First-principles data

Q: What does MACE-MPA-0 (machine-learned potential) give for cubic perovskite lead titanium oxide?
A: The shear modulus (Hill average) is 89.14 GPa, the Young's modulus (Hill average) is 228.8 GPa, the elastic constant C11 is 285.6 GPa, the elastic constant C12 is 121.3 GPa and the elastic constant C44 is 94.11 GPa.
In experiments on PbTiO3 (Pm-3m), the C11 is 234 GPa (cubic paraelectric, 783 K) and the C44 is 62 GPa (cubic paraelectric, 783 K). In experiments on PbTiO3 (P4mm), the Young's modulus is 81 GPa (298 K).

Q: What does HSE06+D3(BJ) give for Ga4PAsSb2 [Pm]?
A: The computed band gap is 0.63 eV.

Task: estimate the GLLB-SC result for SnSiSe2F2 [Pmn21].
Answer: mean electron mass 2.76 m_e

Q: What does DFT-PBEsol give for alpha-MoB2 [P6/mmm]?
A: The lattice constant a is 3.017 Å, the lattice constant c is 3.278 Å, the density is 7.556 g/cm³ and the mean distance to the nearest neighbour is 1.958 Å.
When MoB2 (P6/mmm) is measured, a = 3.06 Å (AlB2 (C32) type, boron-deficient, near 70 at.% B, X-ray diffraction) and the density is 7.78 g/cm³ (AlB2 type, X-ray density).

Task: estimate the GFN1-xTB (tight binding) result for Pb₄SSe₂Te [C2/m, monoclinic] (uniaxial strain ε = +1% along [010]).
Answer: volume 26.1 Å³/atom

Task: estimate the DFT (r2SCAN) result for TiIn [Pm-3m, cubic].
Answer: mean Fermi velocity 2.768 10⁵ m/s and spin polarisation near the Fermi level 4.16 %

Q: What does DFT-PBEsol give for SrBaHfSnO6 [P4/mmm]?
A: The lowest optical phonon at the zone centre (negative if imaginary) is 48.55 cm⁻¹.

Q: What does revPBE give for GaAl₂ [I4/mmm, tetragonal]?
A: The computed band gap is 0.00 eV.

Task: estimate the DFT-PBE result for Pb₂CdCl₆ [I4/mmm, tetragonal].
Answer: hole mass (harmonic mean over directions) 1.994 m_e

Task: estimate the DFT (r2SCAN) result for CaIrS2O [Cmcm].
Answer: volume 16.3 Å³/atom

Task: estimate the DFT-PBEsol result for LiMgH₂ [P4/mmm, tetragonal] (remark: without LO-TO splitting).
Answer: top optical phonon 1470 cm-1

Q: What does MACE-MPA-0 (machine-learned potential) give for Ba₂HfO₄ [I4/mmm, tetragonal] (under an applied pressure of 12 GPa) (remark: without LO-TO splitting)?
A: The top optical phonon is 609 cm-1.

Task: estimate the HSE03 result for ordered Sn₀.₁₂₅Si₀.₈₇₅ [Pm, monoclinic] (+1.5% equibiaxial strain in (100), other strain components zero).
Answer: computed smallest direct gap 0.503 eV

Task: estimate the DFT-PBE result for CrMoN₂ [P-3m1, trigonal] (-3% isotropic strain within the (10-10) plane) (remark: doubtful).
Answer: volume 8.8 Å³/atom

Q: What does PET-MAD-S 1.6 (machine-learned potential) give for Sn4Se5S3 [Cm] (+2% biaxial strain in the (010) plane)?
A: The volume is 26.5 Å³/atom.

Q: What does DFT-PBEsol give for Co [Fm-3m] (remark: doubtful)?
A: The density of states within about 0.4 eV of the Fermi level is 2.162 states/eV per atom.

Q: What does PET-OMat-S (machine-learned potential) give for Zr₅SiN₈ [I-4, tetragonal]?
A: The energy of formation is -1.36 eV/atom.

Q: What does DFT (r2SCAN) give for NaCl-type potassium bromide (under an applied pressure of 1 GPa)?
A: The mean electron mass is 0.38 m_e.
As measured, KBr (Fm-3m) at ambient pressure has an electron mass of 0.7 m_e (polaron mass, cyclotron resonance).

Q: What does DFT-PBE give for tetragonal lanthanum oxide chloride (+3% isotropic strain within the (001) plane)?
A: The energy relative to the unstrained cell is 11.31 meV/atom and the mean in-plane stress, positive in tension is 3.006 GPa.

Q: What does vdW-DF-cx give for MoV [Cmmm, orthorhombic]?
A: The volume is 14.3 Å³/atom.

Q: What does LAK give for SnHfGe₂ [R3m, rhombohedral]?
A: The energy of formation is 0.24 eV/atom.

Task: estimate the DFT-PBEsol result for RuNiSi₂ [P2₁, monoclinic] (+2% isotropic strain within the (001) plane).
Answer: energy relative to the unstrained cell 10.30 meV/atom and mean in-plane stress, positive in tension 6.747 GPa

Task: estimate the DFT-PBE result for TiNbCl₆ [Fm-3m, cubic] (under an applied pressure of 1 GPa).
Answer: density of states within about 0.2 eV of the Fermi level 0.652 states/eV per atom

Task: estimate the GFN1-xTB (tight binding) result for ordered In₀.₆Ga₀.₄P [R3m, rhombohedral] (+1.5% [11-20] uniaxial strain, lateral dimensions fixed).
Answer: energy relative to the unstrained cell 1.866 meV/atom and uniaxial stress, positive in tension 1.619 GPa

Q: What does PET-OMat-S (machine-learned potential) give for rhombohedral bismuth iron oxide [R3c, rhombohedral] (under an applied pressure of 5 GPa)?
A: The volume is 12.4 Å³/atom.
In experiments on BiFeO3 (R3c) at ambient pressure, the volume is 12.47 Å³/atom (295 K, diffraction).

Q: What does DFT-PBE give for Na₂SeO [P31m, trigonal]?
A: The energy of formation is -0.96 eV/atom.

Q: What does PBE0 give for caesium lead chloride [Pnma, orthorhombic]?
A: The computed smallest direct gap is 5.194 eV.

Task: estimate the hybrid DFT (HSE06) result for GaInO₃ [R-3c, rhombohedral].
Answer: computed band gap 3.11 eV
Measurements on GaInO3 (β-Ga2O3 type, C2/m) find a band gap of 3.3 eV (approximate).

Q: What does DFT-PBEsol give for rutile-type vanadium difluoride (+0.5% isotropic strain within the (001) plane)?
A: The lattice constant a is 4.756 Å, the lattice constant c is 3.235 Å, the density is 4.036 g/cm³, the mean distance to the nearest neighbour is 2.061 Å, the shortest distance from V to its first shell of neighbours is 2.061 Å and the longest distance from V to its first shell of neighbours is 2.076 Å.
Measurements on unstrained VF2 (rutile, P42/mnm) find a = 4.8, c = 3.24 Å (X-ray diffraction). Measurements on unstrained VF2 (tetragonal, P42/mnm) find a density of 3960 kg/m³, or 3.96 g/cm³.

Task: estimate the PET-OMat-S+D3(BJ) (machine-learned potential) result for Na₂LiS₃ [Amm2, orthorhombic] (remark: without LO-TO splitting).
Answer: top optical phonon 497 cm-1

Q: What does DFT-PBEsol give for WTiO₄ [Cmmm, orthorhombic] (under an applied pressure of 4 GPa)?
A: The computed band gap is 0.00 eV.

Q: What does DFT (LDA) give for ZnSiO3 [R32] (+3.6% uniaxial strain along [0001], other dimensions held)?
A: The mean electron mass is 0.32 m_e.